Simulation summary

Q: What does HSE06@PBE give for ordered Ge1.5Sn1.5N4 (C2)?
A: The calculated minimum direct energy gap is 1.895 eV.

Q: What does HSE06@PBE give for Al2O3 (R3m) (+0.8% uniaxial strain along [0001])?
A: The calculated minimum direct energy gap is 5.735 eV.
Measurements on unstrained Al2O3 (α (corundum), R-3c) find a band gap of 9.0 eV (approximate value).

Q: What does MACE-MPA-0 (machine-learned potential) give for Ta2Se5 (Cmmm)?
A: The volume is 28.2 Å3/atom.

Task: estimate the PBEsol result for ordered Hf0.5Ti0.5O2 (P4/mmm).
Answer: unit-cell parameter a 3.472 Å, c 4.910 Å, density ρ 8.144 g cm⁻³, average nearest-neighbor distance ⟨dNN⟩ 2.112 Å and minimum Ti–neighbor distance d_min 2.105 Å
Experimentally, Hf0.5Ti0.5O2 (Pbcn) has a density of 7.21 g/cm³.

Q: What does PBEsol give for InAl5N3As3 (P3m1)?
A: The volume is 16.3 Å3/atom.

Q: What does PBE give for ZrMnAuIn (P4mm) ((110) plane strained biaxially by +3%)?
A: The D(E) averaged from about 0.2 eV below to about 0.2 eV above EF is 0.803 states/eV per atom, the mean Fermi velocity ⟨vF⟩ is 3.327 10⁵ m/s, the electron spin polarization in an energy window around EF is -48.45 %, the maximum local spin moment is 3.313 Bohr magnetons and the direction-averaged in-plane stress σip (positive for tension) is 4.191 GPa.

Task: estimate the r2SCAN result for CuZnO2 (P3m1).
Answer: D(E) averaged from about 0.2 eV below to about 0.2 eV above EF 0.633 states/eV per atom and mean Fermi velocity ⟨vF⟩ 2.246 10⁵ m/s

Task: estimate the PBEsol result for BeZnS2 (R3m).
Answer: hole effective mass mh* harmonically averaged over directions 0.466 m₀

Q: What does PBE give for AuCuIn (Cmcm) ((001) plane strained biaxially by +1%)?
A: The D(E) averaged from about 0.2 eV below to about 0.2 eV above EF is 0.279 states/eV per atom, the total energy per atom referenced to zero strain is 0.960 meV per atom and the direction-averaged in-plane stress σip (positive for tension) is 0.954 GPa.

Task: estimate the PET-OMat-S (machine-learned potential) result for TaTi2ReS8 (P2/m) (remark: doubtful: it includes the strain energy of another functional's geometry).
Answer: E_form -0.96 eV atom⁻¹

Task: estimate the optB88-vdW result for TiMoS4 (P-6m2) (remark: doubtful: it includes the strain energy of another functional's geometry).
Answer: E_form -1.39 eV atom⁻¹

Q: What does mBJ give for stannite-type copper zinc germanium selenide?
A: The calculated minimum direct energy gap is 0.258 eV.
When Cu2ZnGeSe4 (I-4) is measured, the band gap is 1.38 eV (powder, diffuse reflectance).

Q: What does PBEsol give for hexagonal close-packed titanium?
A: The ρ0λ within the basal plane is 12.39 10⁻¹⁶ Ω m² and the (ρλ)_c is 9.656 10⁻¹⁶ Ω m².

Q: What does PBE give for α-quartz SiO2 (P3221) (+1.2% biaxial strain in the (0001) plane)?
A: The lowest zone-center optical phonon frequency (negative if imaginary) is 104.5 cm-1 and the average high-frequency dielectric constant is 2.392.
Experiment gives unstrained SiO2 (α-quartz, P3121) an electronic permittivity of 2.4.

Q: What does PBEsol give for WTi3Si2Ge2 (Pm) ((001) plane strained biaxially by -1.2%)?
A: The total energy per atom referenced to zero strain is 3.755 meV per atom and the direction-averaged in-plane stress σip (positive for tension) is -2.994 GPa.

Task: estimate the PBE result for rock-salt boron phosphide (remark: doubtful: it includes the strain energy of another functional's geometry).
Answer: total energy per atom referenced to the zinc-blende (B3) structure 1064 meV per atom